Within LDA, ordered GeS0.25Se0.75 in Pm, No. 6 (at p = 6 GPa) is found to have a volume of 18.9 Å³/atom.
R-Nb2O5 (-1% uniaxial deformation along [100]) was studied in PBEsol, where its electron effective mass equals 0.62 m_e. In experiments on unstrained Nb2O5 (phase not stated), the electron mass is 3 m_e (density-of-states).
ZrNbO4 in Pmc21 was studied in PBE, where its volume equals 11.6 Å³/atom.
CrP in Fm-3m, No. 225 was studied in MACE-MPA-0 (machine-learned potential), where its formation energy equals -0.19 eV/atom. In experiments on CrP (Pnma), the formation enthalpy is -106.7 kJ/mol, or -0.5529 eV/atom (298 K, relative to red phosphorus).
Na3CuO3 in P42/mnm was studied in PBE0, where its calculated smallest direct gap equals 3.544 eV.
Within GLLB-SC, SnSi4 in Cm (-1% biaxial strain in the (010) plane) is found to have a hole mass (harmonic mean over directions) of 0.208 m_e.
ordered Ga0.5Al0.5As0.5Sb0.5 in R3m, No. 160 (+0.8% (0001) biaxial strain) was studied in PBE, where its lowest optical phonon at the zone centre (negative if imaginary) equals 56.12 cm⁻¹.
Within r2SCAN, ScYGaN3 in C2/c is found to have a calculated smallest direct gap of 1.516 eV.
Mg3Cd2O5 in I4/mmm was studied in SevenNet-l3i5 (machine-learned potential), where its volume equals 11.5 Å³/atom.
Within HSE06, a sheet of GaTe is found to have a calculated smallest direct gap of 2.174 eV.
CoFeB2 in P2_1/m, No. 11 was studied in LDA, where its calculated band gap equals 0.00 eV.
YAlO3 in Cm was studied in MACE-MPA-0 (machine-learned potential), where its lowest optical phonon at the zone centre (negative if imaginary) equals 78.13 cm⁻¹.
Within HSE06@PBE, SnGeSiO6 in P2, No. 3 is found to have a calculated band gap of 4.56 eV.
Within PET-OMAD-S+D3(BJ) (machine-learned potential), Rb2LuAgI6 in Fm-3m is found to have a bulk modulus of 24 GPa.
LiZnAlF6 in P312 was studied in PBE, where its calculated band gap equals 5.56 eV.
Pb3S2Se in P-3m1 was studied in LDA (remark: doubtful: the gap is so narrow that the bands may be crossed or inverted), where its calculated smallest direct gap equals 0.046 eV.
Within GFN1-xTB (tight binding), CSi9 in Cm, No. 8 is found to have a calculated smallest direct gap of 0.360 eV.
Within r2SCANh, layered CoLiO2 in R-3m, No. 166 (+1.5% uniaxial deformation along [0001]) is found to have a calculated smallest direct gap of 3.242 eV.
Within PBEsol, ordered AlP0.5As0.5 in R3m, No. 160 (+1% (0001) biaxial strain) is found to have an energy relative to the unstrained cell of 2.223 meV/atom and a mean in-plane stress, positive in tension of 1.671 GPa.
Cr3B4 in Immm, No. 71 (+1.5% (100) biaxial strain) was studied in PBEsol, where its longest distance from B to its first shell of neighbours equals 1.768 Å and its strain normal to the (100) plane equals -1.008 %.
Within PBE+D2, ordered Sc0.75Ga0.25N in P6_3mc, No. 186 (remark: doubtful: it includes the strain energy of another functional's geometry) is found to have a formation energy of -1.44 eV/atom.
Ta3VSe10 in Pm (at 5 GPa) was studied in HSE06, where its calculated band gap equals 0.00 eV.
cubic perovskite TiSrO3 (+1.6% (001) biaxial strain) was studied in PBE+U, where its energy relative to the unstrained cell equals 6.433 meV/atom and its mean in-plane stress, positive in tension equals 5.054 GPa.
ordered Mo0.75W0.25S2 in Pmm2, No. 25 (+0.8% (010) biaxial strain) was studied in GFN1-xTB (tight binding) (remark: doubtful: it relaxed to a cell whose proportions differ from the given one's by over 8%), where its volume equals 17.8 Å³/atom.
Within PBE, Ni12Y2As7 in P-6, No. 174 (-1% (0001) biaxial strain) is found to have a strain normal to the (0001) plane of 1.005 %.
Within PET-MAD-S 1.6 (machine-learned potential), ordered GaP0.25As0.5Sb0.25 in Pm, No. 6 (in the In4PAs2Sb lattice) is found to have a lowest optical phonon at the zone centre (negative if imaginary) of 63.18 cm⁻¹.
Te in Pm-3m, No. 221 (C2/m before relaxation) was studied in rVV10, where its lattice constant a equals 3.235 Å, its density equals 6.257 g/cm³, its mean distance to the nearest neighbour equals 3.235 Å and its shortest distance from Te to another atom equals 3.235 Å. When Te (hcp) is measured, the density is 6240 kg/m³.
SnTiBa2O6 in P4/mmm, No. 123 (+1.6% (100) biaxial strain) was studied in PET-OMat-S (machine-learned potential), where its volume equals 14.2 Å³/atom.
Within MS2, Hg2BaCTe in P3m1, No. 156 (remark: doubtful: it includes the strain energy of another functional's geometry) is found to have a formation energy of 0.19 eV/atom.
Within LDA, TiGeO4 in P-421m is found to have an electron effective mass of 1.34 m_e.
PdPtFe2 in Pmmm, No. 47 was studied in PBE, where its density equals 12.32 g/cm³, its mean distance to the nearest neighbour equals 2.687 Å, its lattice constant a equals 2.720 Å, its lattice constant b equals 3.762 Å, its lattice constant c equals 5.443 Å and its mean distance from the Pd site to its 12 nearest neighbours equals 2.705 Å.
Within rSCAN, perovskite CoSrO3 is found to have a magnetic moment of 0.53 μB/atom. Experiment gives it a saturation moment per atom of 0.5 μB (cubic perovskite).